First-principles data

When Nb3W2Mo [P2/m, No. 10] is calculated with PBEsol, the volume is 16.4 Å³ per atom.
We ran vdW-DF2 on cadmoselite (cadmium selenide) (-0.5% biaxial strain parallel to (11-20)) and found that its volume is 32.2 Å³ per atom. As measured, unstrained CdSe (P63mc) has a volume of 28.05 Å³/atom (diffraction).